We ran r2SCAN+D3(BJ) on VS2 (R-3m) (-1.6% biaxial strain in the (0001) plane) (remark: without LO-TO splitting) and found that its maximum zone-center phonon frequency (no LO-TO splitting) is 468 1/cm. As measured, unstrained VS2 (P-3m1) has a highest zone-centre phonon of 390 cm⁻¹ (powder, 5 K, far-infrared absorption in a CsI pellet).
We ran HSE06 on Li3Sb (Fm-3m) (+1% biaxial strain in the (001) plane) and found that its calculated electronic band gap is 1.12 eV. Experiment gives unstrained Li3Sb (β, Fm-3m) a band gap of 1.25 eV.
We ran AM05 on CdZn3Se2Te2 (Cm) (+3.6% biaxial strain in the (001) plane, other dimensions held) and found that its calculated electronic band gap is 0.34 eV.
When SrLaNS (R3m) is calculated with PBEsol, the formation energy is -1.71 eV per atom.
When ScAgOSe (P4/nmm) is calculated with HSE06, the volume is 16.6 Å³ per atom.
We ran LDA (VWN) on HfNb2Mo3 (Cmmm) and found that its DOS within ~0.2 eV of EF is 0.926 states/eV per atom.
When LaAlSeS (Pm) (-0.8% biaxial strain in the (001) plane) is calculated with HISS, the calculated Eg^dir is 1.663 eV, the strain energy is 1.277 meV atom⁻¹ and the average of the two in-plane principal stresses (tension taken as positive) is -1.081 GPa.
We ran rVV10 on Al2HfN2 (C2/m) and found that its volume is 11.8 Å³ per atom.
When Zr4PdAg (I422) is calculated with r2SCAN+SOC, the formation energy is -0.23 eV per atom.
When ZrSnPtS6 (P3m1) (+0.75% shear strain between [1-100] and [0001]) is calculated with r2SCAN+D3(BJ), the lowest zone-center optical phonon frequency (negative if imaginary) is 23.64 1/cm.
When NiCoO2 (R-3m) (+1.2% biaxial strain in the (0001) plane) is calculated with PBEsol (remark: without LO-TO splitting), the maximum zone-center phonon frequency (no LO-TO splitting) is 724 1/cm.
We ran vdW-DF3-opt2 on Sn2SiGe5 (Cm) and found that its E_mix (ref. SnSi3 and SnGe3, both Cm) is -1.300 meV atom⁻¹.
We ran r2SCANh on CsRbCaCl4 (I4mm) and found that its calculated Eg^dir is 6.465 eV.
When Cu2InAlS4 (I-42m) (-3% uniaxial strain along [001]) is calculated with mBEEF, the calculated Eg^dir is 0.992 eV.
We ran PET-OMat-S (machine-learned potential) on KHBr2 (R-3m) (-3.6% uniaxial strain along [1-100]) and found that its lowest zone-center optical phonon frequency (negative if imaginary) is 50.59 1/cm.
When ordered Ge0.75Si0.25 (Pmma) (+3% biaxial strain in the (010) plane, other dimensions held) is calculated with GFN1-xTB (tight binding) (remark: without LO-TO splitting), the maximum zone-center phonon frequency (no LO-TO splitting) is 285 1/cm.